First-principles data

When hexagonal Y2SnC (P63/mmc) (-3.6% uniaxial strain along [11-20]) is calculated with PET-OMat-S (machine-learned potential), the volume is 22.1 Å³/atom.

We ran TASK on monoclinic HgCdZn2TeSe3 (Pm) and found that its calculated smallest direct gap is 0.974 eV.

When trigonal MoRu (P-3m1) is calculated with MS-PBEl, the volume is 14.6 Å³/atom.

When monoclinic LiLu2NbO6 (P21/c) is calculated with r²SCAN, the formation energy is -3.31 eV/atom.

When monoclinic C7H8N2O2 (Cc) is calculated with PBEsol+D3(BJ), the calculated smallest direct gap is 1.935 eV. As measured, C7H8N2O2 (Cc) has an optical gap of 2.49 eV (powder, diffuse reflectance).

When monoclinic NaInAs (C2/m) (+0.5% biaxial strain in the (001) plane) is calculated with PBEsol, the volume is 24.6 Å³/atom.

We ran SevenNet-0 (machine-learned potential) on trigonal InAl5P2As4 (P3m1) (-1.5% biaxial strain in the (0001) plane, other dimensions held) and found that its energy relative to the unstrained cell is 5.723 meV/atom and its mean in-plane stress, positive in tension is -2.682 GPa.

When monoclinic Rb2PdHg2Cl8 (C2/m) is calculated with HSE06, the formation energy is -1.16 eV/atom.

When tetragonal HgCoC4N4Se4 (I-4) is calculated with MACE-MPA-0 (machine-learned potential), the volume is 23.8 Å³/atom. When it is measured, the volume is 21.00 Å³/atom (213 K, diffraction).

When NbAl8 (I4/mmm) is calculated with rev-vdW-DF2, the density of states within about 0.2 eV of the Fermi level is 0.599 states/eV per atom.

We ran r²SCAN on rhombohedral HgSc4P4Te (R3m) and found that its density is 5.088 g/cm³, its mean distance to the nearest neighbour is 2.697 Å, its lattice constant a is 3.752 Å, its lattice constant c is 50.74 Å and its mean distance from the Sc site to its 4 nearest neighbours is 2.665 Å.

When orthorhombic Cd3HgS3Se (Amm2) is calculated with PET-OMat-S (machine-learned potential), the bulk modulus is 50 GPa.